Compound; Space group; System; experiment; Theory; Result
tetragonal Hf3Ru2Ni; P4/mmm, tetragonal; -; -; HSEsol; theoretical band gap 0.00 eV
hexagonal NbC2 (niobium dicarbide); P6/mmm, hexagonal; at the lattice parameters of NbB2; -; DFT (LDA); theoretical band gap 0.00 eV
PbH3BCl5NSi; P21/m; -; -; PBEsol+D3(BJ); hole mass (harmonic mean over directions) 3.167 m_e
fcc copper; -; -; bulk modulus 137.1 GPa (300 K, ultrasonic pulse-echo); GFN1-xTB (tight binding); bulk modulus 72 GPa